When PbS (Fm-3m) is measured, the density is 7.5 g/cm³ (cubic) and a = 5.92 Å (NaCl type, 298 K). When galena (lead sulfide) (No. 225) is calculated with DFT (PBEsol), the calculated density is 7.758 g/cm^3, the average nearest-neighbor distance is 2.947 Å, the lattice parameter a is 5.895 Å and the ⟨d⟩ from the S site to its 6 NNs is 2.947 Å.

When Ge2 Th3 (P4/mbm) is measured, the volume is 26.51 Å³/atom (diffraction). We ran r2SCAN meta-GGA on Ge2 Th3 (No. 127) and found that its V/N is 26.6 Å³/atom.